Mo3Fe2C in P4132 | r2SCAN | average volume per atom 12.8 A^3/atom
LaHfSbO₆ in C2/c | r2SCAN+rVV10 | average volume per atom 14.1 A^3/atom
TlYbZnCl₇ in P1̄ | r2SCAN | average volume per atom 29.5 A^3/atom
barium chloride in P6₃/mmc | r2SCAN+rVV10 | average volume per atom 27.3 A^3/atom; vs experiment: BaCl2 (Fm-3m): volume 32.95 Å³/atom (diffraction)